DFT results

GGA-PBE gives the cubic NiCu (110) surface (space group Pm-3m) (d_slab = 6.0 Å) a nearest-neighbor distance averaged over all atoms of 2.429 Å, a film thickness (nucleus to nucleus) of 4.053 Å and a min. internuclear distance of 2.405 Å.
rev-vdW-DF2 predicts that neutral interstitial molybdenum (Mo_i) in trigonal W3MoS4Te4 (space group P3m1) (36-atom supercell, referenced to the pure elements) has a formation energy E_f of 2.4 eV.
PBEsol+D3 gives an aluminum substitutional on zinc (Al_Zn) in rhombohedral ZnSnO3 (space group R32) (sublattice concentration 1/8) a calculated max. energy gap near EF of 1.147 eV and a calculated energy of the lowest unoccupied state relative to the highest occupied state of 0.000 eV. Measurements on undoped ZnSnO3 (R-3) find an optical gap of 3.7 eV (at an unstated temperature, by optical absorption).
r2SCAN+D3(BJ) predicts that a sheet of rhombohedral PdPtSTe (space group R3m) (3-layer-thick film) has a calculated energy band gap of 0.0 eV.
PBE+D3(BJ) gives an antimony substitutional on selenium (Sb_Se) (site 2 of 4) in trigonal MoWSe4 (space group P-3m1) (sublattice concentration 1/24) (remark: doubtful) a unit cell dimension c of 25.53 Å.
revPBE gives a hafnium substitutional on lanthanum (Hf_La) in orthorhombic LiLaSnP2 (space group Pmmm) (25% Hf-doped) a density of states within about 0.4 eV of the Fermi energy of 0.348 states/eV per atom.
r2SCAN+rVV10 gives the orthorhombic MgSiP2 (010) surface (space group Pna2_1) (d_slab = 12.1 Å) an E_vac − E_CBM of 4.0 eV.
GGA-PBE predicts that the orthorhombic CoNiB2 (010) surface (space group Amm2) (d_slab = 4.4 Å) has a surface energy of 2.8 J/m2.
rev-vdW-DF2 gives a sheet of tetragonal CuSnO2 (space group P4mm) (4-layer-thick film) (remark: doubtful) an energy of cleavage of 0.4 J/m2.
PW91 gives a neutral K vacancy in KPd2O3 (space group R-3m) (24-atom cell, from the pure elements) (remark: doubtful: it includes the strain energy of another functional's geometry) a formation energy E_f of 2.5 eV.
PET-OMAD-S+D3(BJ) (machine-learned potential) gives a sheet of InGaSe2 (space group R3m) (2 layers) an energy of cleavage of 0.5 J/m2.
GGA-PBEsol predicts that the (110) surface of Ti2HfCN2 (space group I4/mmm) (4.4 Å film) has a surface energy of 1.6 J/m2.
r²SCAN predicts that the monoclinic GaAlAs2 (010) surface (space group Cm) (d_slab = 10.0 Å) has a surface energy of 0.7 J/m2.
r2SCAN+SOC predicts that ZrTiN (space group Cmmm) (remark: doubtful: it includes the strain energy of another functional's geometry) has a formation enthalpy of -1.4 eV atom⁻¹.
LDA (VWN) predicts that a sheet of 2H-MoTe2 (3-layer-thick film) has an orientationally averaged effective hole mass (harmonic average) of 1.988 m0.
PBEsol+D3 predicts that the (111) surface plane of auricupride (AuCu3) (d_slab = 12.9 Å) has a workfunction of 5.0 eV.
GGA-PBEsol gives a (001) film of HfC (thickness t ≈ 12 Å) a density of states within about 0.2 eV of the Fermi energy of 0.148 states/eV per atom.
GGA-PBEsol predicts that the orthorhombic TiTaSi4 (110) surface (space group F222) (d_slab = 4.1 Å) has a surface energy of 2.2 J/m2.
PET-MAD-S 1.6 (machine-learned potential) gives the wurtzite AlSb (11-20) surface (d_slab = 6.5 Å) a surface energy of 0.6 J/m2.
GGA-PBE gives the tetragonal Zr4CAs4 (100) surface (space group I4/mmm) (d_slab = 9.3 Å) (remark: doubtful: it includes the strain energy of another functional's geometry) a surface energy of 0.5 J/m2.
r2SCAN+rVV10 gives a zinc substitutional on cobalt (Zn_Co) in tetragonal CoAl3 (space group P4/mmm) (sublattice concentration 1/8) a substitution energy E_sub of 1.3 eV.
GGA-PBEsol predicts that the orthorhombic CoNiGeSi (010) surface (space group Pmc2_1) (d_slab = 11.8 Å) (remark: doubtful: it includes the strain energy of another functional's geometry) has a surface energy of 2.2 J/m2.
r2SCAN+D4 predicts that cubic Na3LiH4 (space group Pm-3m) has an average volume per atom of 12 Å³ per atom.
LAK gives monoclinic Ti2WSi5Ge (space group C2) (remark: doubtful: it includes the strain energy of another functional's geometry) an alloy formation enthalpy from the C222 parent compounds Ti2WGe6 and Ti2WSi6 of 17.18 meV atom⁻¹.
HSEsol predicts that a neutral missing hafnium atom (v_Hf) in orthorhombic HfGeO4 (space group Cmmm) (48 atoms per supercell) has a calculated max. energy gap near EF of 1.550 eV, a calculated energy of the lowest unoccupied state relative to the highest occupied state of 0.000 eV, a total spin moment ms of the cell of 4 μ_B and a highest spin moment of any atom of 0.765 μ_B.
GGA-PBE gives rhombohedral LaYAl2O6 (space group R32) a calculated energy band gap of 4.5 eV.
DFT-LDA predicts that covellite CuS (space group P63/mmc) has a density of states within about 0.4 eV of the Fermi energy of 0.327 states/eV per atom.
GGA-PBE predicts that the orthorhombic CaAg (100) surface (space group Cmcm) (d_slab = 8.2 Å) has a surface energy of 0.7 J/m2.
HSE gives the B1 AlN (110) surface (d_slab = 21.5 Å) a calculated energy band gap of 2.4 eV. Measurements on bulk AlN (phase not stated) find a band gap of 6.2 eV (extrapolated to 0 K, Varshni fit).
DFT-LDA gives a neutral missing oxygen atom (v_O) (site 3 of 8) in monoclinic Na4SiGeO6 (space group Cm) (24 atoms per supercell) a max. displacement of host atoms of 0.354 Å.
GGA-PBEsol predicts that a (010) film of PtGe (thickness of about 7 Å, with substitution of the outermost Pt by Co) has a density of states within about 0.2 eV of the Fermi energy of 0.691 states/eV per atom, a spin polarization near the Fermi level of -24.64 % and a highest spin moment of any atom of 0.288 μ_B.
GGA-PBEsol predicts that monoclinic Cu2Hf3Zr (space group Cm) has a density of states within about 0.4 eV of the Fermi energy of 0.947 states/eV per atom and an alloy formation enthalpy from the C2/m parent compounds CuZr2 and CuHf2 of 4.175 meV atom⁻¹.